Simulation summary

DFT (r2SCAN) run on TiHf2VO8 in C222, -2% biaxial strain in the (100) plane (remark: doubtful) finished: energy relative to the unstrained cell = 4.353 meV/atom
AM05 run on CrW4NbTiTa in Cm, #8 finished: density of states within about 0.4 eV of the Fermi level = 0.884 states/eV per atom
LAK run on HgCd3S3Se in P4/mmm, #123 finished: volume = 23 Å³/atom
PET-OMat-S+D3(BJ) (machine-learned potential) run on WBi2O6 in C2/m, #12, -1.5% uniaxial strain along [010] finished: volume = 14 Å³/atom [experimental value: unstrained WBi2O6 (C2/m): volume = 14.40 Å³/atom (diffraction)]
EAM (force field) run on Pt4Zr3Ti in Pmmm, #47 finished: lowest optical phonon at the zone centre (negative if imaginary) = 23.38 cm⁻¹
DFT (LDA) run on Pd3In2Sn3 in R-3m finished: volume = 19 Å³/atom
DFT (LDA) run on Mo3CAs in Cmcm (remark: doubtful: it includes the strain energy of another functional's geometry) finished: formation energy = -0.1 eV/atom
DFT (r2SCAN) run on Pb2CoMn3V2 in R3m, #160 finished: density = 11.13 g/cm³, mean distance to the nearest neighbour = 2.578 Å, lattice constant a = 4.275 Å, lattice constant c = 20.93 Å, mean distance from the Pb site to its 8 nearest neighbours = 2.617 Å
MN12-SX run on MgCdHgS3 in C2221 finished: computed band gap = 2.0 eV
PET-OMat-S (machine-learned potential) run on La5P4Sb in C2/m, -0.5% biaxial strain in the (001) plane finished: energy relative to the unstrained cell = 0.591 meV/atom, mean in-plane stress, positive in tension = -0.648 GPa
PET-OMat-S (machine-learned potential) run on In4AgCuNi6 in I4/mmm, #139, on the lattice of Ni6CuAgAl4 finished: shear modulus (Hill average) = 61.02 GPa, Young's modulus (Hill average) = 171.2 GPa, elastic constant C11 = 435.4 GPa, elastic constant C12 = 170.5 GPa, elastic constant C13 = 285.9 GPa, elastic constant C33 = 296.7 GPa
EAM (force field) run on Pt2Co3 in P-3m1, #164, -0.75% biaxial strain in the (0001) plane finished: energy relative to the unstrained cell = 1.517 meV/atom, mean in-plane stress, positive in tension = -2.502 GPa
DFT (LDA) run on WBaP3 in C2/m, #12 finished: computed band gap = 0.0 eV
DFT (r2SCAN) run on In5N2As2Sb in R3m, -2% uniaxial strain along [0001] finished: energy relative to the unstrained cell = 3.772 meV/atom, uniaxial stress, positive in tension = -2.430 GPa
DFT (PBEsol) run on FePdSb in P4/nmm, spins 90° spiral finished: magnetic moment = 0.0 μB/atom
rVV10 run on C8H18N2Te4 in C2/m, #12, +0.75% biaxial strain in the (100) plane (remark: doubtful: the cell isn't fully relaxed) finished: electron effective mass = 1.20 m_e